First-principles data

Calculations on InAuZrCl6 in P3m1 with r2SCAN meta-GGA yield a cell volume per atom of 33.1 A^3/atom.
Calculations on AgGaCl3Br in P1 with HISS yield a cell volume per atom of 33.1 A^3/atom.
Calculations on Hf2B in R3m with vdW-DF2 yield a cell volume per atom of 16.9 A^3/atom.
With r2SCAN+D3(BJ), we obtain for Zr3PtSe8 in P-3m1 a cell volume per atom of 24.4 A^3/atom.
Calculations on In4P2AsSb in P3m1 (-3% biaxial strain in the (0001) plane) with WC yield a cell volume per atom of 26.9 A^3/atom.
Calculations on AlN in Fm-3m with PET-OMAD-S+D3(BJ) (machine-learned potential) yield a cell volume per atom of 8.1 A^3/atom. Experimentally, AlN (P63mc) has a volume of 10.43 Å³/atom (diffraction).
With r2SCAN meta-GGA, we obtain for Hf4ZnAlC2 in P-6m2 a cell volume per atom of 16.4 A^3/atom.
Calculations on TaRh2Cu in Pmmm with r2SCAN meta-GGA yield a cell volume per atom of 14.3 A^3/atom.
With PET-MAD-S 1.6 (machine-learned potential), we obtain for PbHg2MgTeS3 in P1 a cell volume per atom of 28.3 A^3/atom.
With MACE-MPA-0 (machine-learned potential), we obtain for ZnHgTi2O6 in R3 a cell volume per atom of 11.6 A^3/atom.
With OFR2, we obtain for MgYAl in P63/mmc a cell volume per atom of 23.0 A^3/atom.
With r2SCAN+D3(BJ), we obtain for Bi2Te3 in C2/m a cell volume per atom of 35.6 A^3/atom. Experimentally, Bi2Te3 (R-3m) has a volume of 33.95 Å³/atom (diffraction).
With DFT (PBEsol), we obtain for MgZn2S3 in P3m1 (+0.5% biaxial strain in the (0001) plane) a cell volume per atom of 20.4 A^3/atom.
With DFT (PBEsol), we obtain for TiNiGe in Pnma a cell volume per atom of 13.5 A^3/atom.
With DFT-LDA, we obtain for ZrSe2 in P63mc a cell volume per atom of 24.3 A^3/atom.
With r2SCAN+D3(BJ), we obtain for zinc-blende MgSe (+1.2% biaxial strain in the (111) plane) a cell volume per atom of 26.2 A^3/atom.
Calculations on V2Zn5Pt in C222 with HSE12s (remark: doubtful: the cell isn't fully relaxed) yield a cell volume per atom of 15.3 A^3/atom.
With DFT (PBEsol), we obtain for AgGaSe2O8 in C2/m (-3% biaxial strain in the (001) plane) a cell volume per atom of 13.0 A^3/atom.
Calculations on In6PAs5 in P-4m2 with PET-MAD-S 1.6 (machine-learned potential) yield a cell volume per atom of 27.9 A^3/atom.
Calculations on NbMo4 in R-3m with PET-OMat-S (machine-learned potential) yield a cell volume per atom of 16.2 A^3/atom.
Calculations on Al2B2P3As in P3m1 with MACE-MPA-0 (machine-learned potential) yield a cell volume per atom of 16.4 A^3/atom.
With SevenNet-l3i5 (machine-learned potential), we obtain for HfSiO4 in I-4m2 a cell volume per atom of 23.4 A^3/atom. Experiment gives HfSiO4 (I41/amd) a volume of 10.73 Å³/atom (diffraction).
With r2SCAN+rVV10, we obtain for PdCoO2 delafossite a cell volume per atom of 10.1 A^3/atom.
With HISS, we obtain for RbLiZnF6 in P312 a cell volume per atom of 15.7 A^3/atom.
With DFT-LDA, we obtain for Ti3Au in P4/mmm a cell volume per atom of 16.0 A^3/atom. Experiment gives Ti3Au (Pm-3m) a volume of 17.83 Å³/atom (diffraction).
With HSE03, we obtain for W2AuPd3 in Pmm2 (+2.4% uniaxial strain along [001]) a cell volume per atom of 15.3 A^3/atom.
Calculations on Pb2P2Te5 in P-3m1 with r2SCAN+rVV10+SOC yield a cell volume per atom of 29.1 A^3/atom.
With GFN1-xTB (tight binding), we obtain for Ge3Si in Pmma (+1.5% biaxial strain in the (010) plane) a cell volume per atom of 24.2 A^3/atom.
With r2SCAN meta-GGA, we obtain for Fr2S3 in Cmc21 a cell volume per atom of 37.1 A^3/atom.
With SevenNet-0 (machine-learned potential), we obtain for RbAsS2 in Cc (-1% biaxial strain in the (010) plane) a cell volume per atom of 34.5 A^3/atom.
Calculations on La3Tl2Ga in P-3m1 with PET-MAD-S 1.6 (machine-learned potential) yield a cell volume per atom of 29.8 A^3/atom.
Calculations on Ga4NP2Bi in Pmm2 with PET-OMAD-S (machine-learned potential) yield a cell volume per atom of 19.9 A^3/atom.